crystal & symmetry & functional & remark & volume [Å³ per atom] & experiment \\
\hline
La$_{4}$Cu$_{4}$As$_{3}$P & Imm2 & r²SCAN & - & 21.1 & - \\
calcium ruthenium aluminum oxide Ca$_{2}$RuAlO$_{6}$ & Fm$\bar{3}$m & r²SCAN & not the ground state & 10.9 & - \\
NiPdGe2 & Pmn21 & PBEsol & - & 14.5 & - \\
Cd2ZnSSe2 & Cmc21 & HSE06 & - & 25.7 & - \\
magnesium cadmium selenide Mg$_{2}$CdSe$_{3}$ & Cc & PET-OMAD-S+D3(BJ) (machine-learned potential) & - & 25.9 & - \\
Mg4SiGeSe8 & F-43m & HSE06 & - & 22.4 & - \\
zirconium titanium germanide ZrTiGe & P$\bar{6}$2m & r²SCAN & - & 18.7 & - \\
yttrium copper molybdenum oxide YCuMo$_{2}$O$_{8}$ & P$\bar{1}$ & r²SCAN & - & 12.7 & YCuMo2O8 (Pbca): volume 14.91 Å³/atom (diffraction) \\